Computed values

Formula	Symmetry	Case	Theory	Remark	Result	experiment
ordered Sr3Si0.75Ge0.25O	Pm	-3% uniaxial deformation along [001]	HSE06 hybrid DFT	-	calculated smallest direct gap 0.704 eV	-
AlIrZr	P-62m	-	SevenNet-l3i5 (machine-learned potential)	without LO-TO splitting	top optical phonon 293 cm-1	-
AlPdTcTi	F-43m	-	r2SCAN meta-GGA	-	bulk modulus 200 GPa	-
ScAl2GeNO	R-3m	-	r2SCAN meta-GGA	-	density of states within about 0.4 eV of the Fermi level 0.454 states/eV per atom	-
FePt6In	P4/mmm	-	DFT (PBEsol)	-	net moment 0.57 μB/atom	-
N5NbTi4	I4/mmm	-	r2SCAN meta-GGA	-	density 6.004 g/cm³; mean distance to the nearest neighbour 2.110 Å; lattice constant a 3.030 Å; lattice constant c 21.35 Å; mean distance from the Nb site to its 6 nearest neighbours 2.157 Å	-
AlMgScTe4	I-4	-	HSE06 hybrid DFT	-	mean electron mass 0.50 m_e	-
InAlPSb	Pmmm	-	PET-OMAD-S (machine-learned potential)	-	energy of formation 0.26 eV/atom	-
ZnP2	R3m	+1% biaxial strain in the (11-20) plane	DFT-LDA	-	density of states within about 0.2 eV of the Fermi level 0.326 states/eV per atom; mean Fermi velocity 9.413 10⁵ m/s; energy relative to the unstrained cell 1.781 meV/atom; mean in-plane stress, positive in tension 1.905 GPa	-
HfRuFeGe	F-43m	on the lattice of TiRuFeGe	DFT (PBEsol)	-	net moment 0.00 μB/atom	-
Al4CoCu2Ta	P4/mmm	-	MACE-MPA-0 (machine-learned potential)	doubtful: it relaxed to a cell whose proportions differ from the given one's by over 8%	shear modulus (Hill average) 40.93 GPa; Young's modulus (Hill average) 112.6 GPa; elastic constant C11 204.3 GPa; elastic constant C12 127.5 GPa; elastic constant C13 141.0 GPa; elastic constant C33 152.4 GPa	-
Sc4CoAg3	P4/mmm	+1.2% uniaxial strain along [001]	PET-OMat-S (machine-learned potential)	-	volume 19.1 Å³/atom	-
ordered Cd0.5Hg0.5S0.5Se0.5	P3m1	-	AM05	without LO-TO splitting	top optical phonon 245 cm-1	-
Au2Sn2Sr	P4/nmm	same cell size and shape as SrAu2Zn2	DFT (PBEsol)	doubtful	density of states within about 0.2 eV of the Fermi level 0.399 states/eV per atom	-
AgAs2Ba2Li	P-6m2	-	PBEsol0	-	volume 26.5 Å³/atom	-
As2Co2La	I4/mmm	-	SevenNet-l3i5 (machine-learned potential)	-	energy of formation -0.78 eV/atom	-
F5O2Pd	P1	-2.4% uniaxial deformation along [001]	r²SCAN+D3(BJ)	-	density of states within about 0.2 eV of the Fermi level 0.644 states/eV per atom; energy relative to the unstrained cell 0.747 meV/atom; uniaxial stress, positive in tension -0.855 GPa	-
β-indium(II) selenide	P63/mmc	+2.25% shear, axes [11-20] and [1-100]	HSE06+D3	-	calculated smallest direct gap 1.266 eV; energy relative to the unstrained cell 1.113 meV/atom; shear stress 0.527 GPa	unstrained InSe (P63/mmc): band gap 1.27 eV (300 K, optical absorption)
Ba2Ni2Pd2Sb3	I-4m2	-	DFT (PBEsol)	-	volume 23.6 Å³/atom	-
SnBr2 (tin dibromide)	Pnma	+3% uniaxial deformation along [001]	GW (G0W0@r²SCAN)	-	calculated band gap 3.54 eV	unstrained SnBr2 (Pnma): band gap 3.5 eV (single crystal, 300 K, optical absorption)
Ga5In2P5Sb2	R3m	-	HSE06 hybrid DFT	-	calculated band gap 0.35 eV	-
C6Nb3Si2W	P3m1	+3% shear, axes [11-20] and [0001]	MACE-MPA-0 (machine-learned potential)	-	energy relative to the unstrained cell 0.815 meV/atom; shear stress 0.773 GPa	-
RbNaZnSe2	C2/c	-	r2SCAN meta-GGA	-	volume 28.8 Å³/atom	-
SeSnTe	Immm	external pressure of 4.5 GPa	optB86b-vdW	-	density of states within about 0.2 eV of the Fermi level 0.303 states/eV per atom	-